Calculated properties

Within PBE, BaCuCoAs$_{2}$ (I$\bar{4}$m2) ((001) plane strained biaxially by -1%) is found to have a DOS within ~0.2 eV of E$_{F}$ of 0.840 states/eV per atom, a spin polarisation of the electronic states near the Fermi level of -20.93 %, a maximum local spin moment of 0.673 Bohr magnetons, a strain-induced change in total energy of 1.078 meV/atom and a mean biaxial stress (tension positive) of -0.775 GPa.
Within r²SCAN+rVV10, TiNbVN$_{3}$ (Imm2) is found to have a magnetization M of 0.26 μ_B/atom.
Within PBEsol, MnCo3 (C2/m) is found to have a magnetization M of 1.42 μ_B/atom. Experiment gives Co0.75Mn0.25 (alloy, Fm-3m) a saturation moment per atom of 0.5 μB (magnetisation).
Within PBE, rock-salt lanthanum monosulphide (Fm$\bar{3}$m) is found to have a theoretical energy gap of 0.00 eV. In the lab, it shows a band gap of 0 eV (a metal, no gap).
Within PBEsol, CaSnTi$_{2}$O$_{6}$ (Pmm2) is found to have a theoretical direct band gap of 1.910 eV.
Within GW (G0W0 from PBE), RbCdScN2 (P-4m2) is found to have a theoretical energy gap of 0.88 eV.
Within optB88-vdW, Mo6NiSe8 (R-3) (remark: doubtful: it includes the strain energy of another functional's geometry) is found to have an enthalpy of formation of -0.40 eV atom⁻¹.
AlGa$_{5}$As$_{6}$ (P31m) was studied in RPBE (remark: doubtful: it includes the strain energy of another functional's geometry), where its enthalpy of formation equals -0.34 eV atom⁻¹.
Zn$_{2}$Cd$_{3}$Sn$_{3}$O$_{8}$ (P4mm) was studied in vdW-DF-cx, where its DOS within ~0.4 eV of E$_{F}$ equals 0.177 states/eV per atom.
MnFe2O4 (F-43m) (on the lattice of MnAl2O4) was studied in PBEsol, where its magnetization M equals 0.29 μ_B/atom. In experiments on unstrained MnFe2O4 (Fd-3m), the saturation moment per atom is 0.714 μB (extrapolated to 0 K).
Within PBEsol, ordered Ga$_{1.5}$Al$_{0.5}$NAs (Cmm2) (+2% biaxial strain in (001), no Poisson relaxation) is found to have a theoretical energy gap of 0.00 eV.
Ba$_{3}$Sn$_{2}$As$_{4}$ (P2$_{1}$/c) was studied in HSE06@PBE, where its theoretical direct band gap equals 1.271 eV.
Within r2SCAN, TaNbP2 (Pmm2) (Pmm2 order with 12% unlike pairs) is found to have a volume per atom of 15.8 A^3/atom.
cubic Ag2O (Pn-3m) was studied in PBE, where its lowest zone-center optical phonon frequency (negative if imaginary) equals 45.08 cm⁻¹.
Within MACE-MPA-0 (machine-learned potential), L12 zirconium trialuminide (Pm$\bar{3}$m) is found to have an incompressibility of 106 GPa.
TaNbO5 (Pm) was studied in GW (G0W0 from PBE), where its theoretical energy gap equals 2.95 eV.